First-principles data

compound; space group; system; measured; method; remark; result
Ti4NiP (titanium nickel phosphide); P4/mcc; +0.75% biaxial strain in the (100) plane; -; PET-OMat-S (machine-learned potential); -; volume 14.8 Å³/atom
Li3Co4BiO8 (lithium cobalt bismuth oxide); C2/m; -; -; r²SCAN; -; net magnetic moment 0.00 μB/atom
W2Mo2Se3Te5; P3m1; -; -; LDA; doubtful; mean electron effective mass 0.46 m_e
Pb2HfTiO6 (lead hafnium titanium oxide); P4mm; -0.75% biaxial strain in the (100) plane; -; r²SCAN; doubtful; mean electron effective mass 0.68 m_e
LaAgNi intermetallic; P-6m2; -; -; PET-OMat-S (machine-learned potential); -; lowest optical phonon at the zone centre (negative if imaginary) 61.06 cm⁻¹
PbZnTe2 (lead zinc telluride); R-3m; at 3 GPa; -; LDA; -; "density of states within about 0.2 eV of the Fermi level 0.204 states/eV per atom; mean Fermi velocity 6.578 10⁵ m/s"
WZ InP; -; +1.6% uniaxial strain along [1-100]; -; SevenNet-l3i5 (machine-learned potential); -; lowest optical phonon at the zone centre (negative if imaginary) 66.04 cm⁻¹
rock-salt TiC; Fm-3m; -; volume = 10.13 Å³/atom (diffraction); PBEsol; -; volume 9.9 Å³/atom
Cd2ZnCl6; -; sheet; -; HSE06; -; electron affinity 2.90 eV
IrSi; P213; -; IrSi (Pnma): volume = 13.99 Å³/atom (diffraction); PBE; -; volume 13.6 Å³/atom
AlIn6PAs6; Cm; +2% biaxial strain in the (010) plane; -; r²SCAN; -; volume 27.9 Å³/atom
CdHgTe2; P3m1; -; -; PBEsol; -; volume 34.4 Å³/atom
Al4C2Sn; R3m; -; -; PET-MAD-S 1.6 (machine-learned potential); -; "elastic constant C11 192.0 GPa; elastic constant C12 82.10 GPa; elastic constant C13 41.78 GPa; elastic constant C33 81.87 GPa; elastic constant C44 -280.9 GPa"
ScAlSb2 (scandium aluminum antimonide); P4/mmm; -; -; PBEsol; -; "density 5.404 g/cm³; mean distance to the nearest neighbour 2.858 Å; lattice constant a 4.042 Å; lattice constant c 5.931 Å; mean distance from the Sb site to its 6 nearest neighbours 2.894 Å"
Na2O (sodium oxide); Fm-3m; -; -; LDA; -; "shear modulus (Hill average) 36.23 GPa; Young's modulus (Hill average) 89.85 GPa; elastic constant C11 120.5 GPa; elastic constant C12 26.14 GPa; elastic constant C44 30.34 GPa"
PtS2 (platinum sulfide); P-3m1; -; PtS2 (P-3m1): highest zone-centre phonon = 343 cm⁻¹ (film, Raman); PBE+D3(BJ); without LO-TO splitting; highest zone-center phonon frequency 332 cm-1
ThNi2P2; P4/nmm; -; -; r²SCAN; -; density of states within about 0.2 eV of the Fermi level 0.418 states/eV per atom
MoSeTe; Pmn2_1; -; -; PET-MAD-S 1.6 (machine-learned potential); without LO-TO splitting; highest zone-center phonon frequency 260 cm-1
Ru3Al4; Cm; on the lattice of Co3Al4; -; r²SCAN; -; density of states within about 0.2 eV of the Fermi level 0.475 states/eV per atom
GaFeO2Br2; -; 2D sheet; -; PBE+U; -; calculated band gap 1.99 eV
fcc Cu; -; -; volume = 11.79 Å³/atom (293 K, diffraction); PBE; -; volume 11.8 Å³/atom
SrHfO3; P4/mbm; -; SrHfO3 (Pnma): band gap = 6.1 eV (film, spectroscopic ellipsometry); HSE06@PBE; -; calculated smallest direct gap 5.729 eV
TlGaSSe; R3m; -; -; r²SCAN; -; volume 23.0 Å³/atom
TiVGeSi3; C2; -; -; PET-MAD-S 1.6 (machine-learned potential); -; formation energy -0.40 eV/atom
Y6ScInN8 (yttrium scandium indium nitride); C2/m; +2% biaxial strain in the (001) plane, other dimensions held; -; PET-OMat-S (machine-learned potential); -; "energy relative to the unstrained cell 13.00 meV/atom; mean in-plane stress, positive in tension 7.098 GPa"
La2PtCdGe2 (lanthanum platinum cadmium germanide); P-6m2; -; -; PBE; doubtful; density of states within about 0.2 eV of the Fermi level 0.426 states/eV per atom
Mg5ZnS6 (magnesium zinc sulfide); C2/m; -; -; PBEsol; -; volume 17.1 Å³/atom
Li2Pt5Zn5 intermetallic; Cmm2; -0.5% biaxial strain in the (001) plane; -; PET-MAD-S 1.6 (machine-learned potential); -; volume 16.6 Å³/atom
SiO2; P6222; +1.5% biaxial strain in the (10-10) plane; SiO2 (P3221): optical gap = 8.5 eV (the onset of absorption, not the exciton's peak, at 80 K, by optical absorption, on a single crystal); HSE06@PBE; -; calculated band gap 7.27 eV
VFeCoGe (vanadium iron cobalt germanide); F-43m; -0.75% uniaxial strain along [111]; unstrained VFeCoGe (alloy, Im-3m): saturation moment per atom = 0.4481 μB (100 K, magnetization isotherm to 3 T); PBE; -; net magnetic moment 0.49 μB/atom
ZrV2TaSi8 (zirconium vanadium tantalum silicide); C222; -; -; r²SCAN; -; formation energy -0.38 eV/atom
Al5P2As3; R3m; -; -; PBEsol; -; mean electron effective mass 0.32 m_e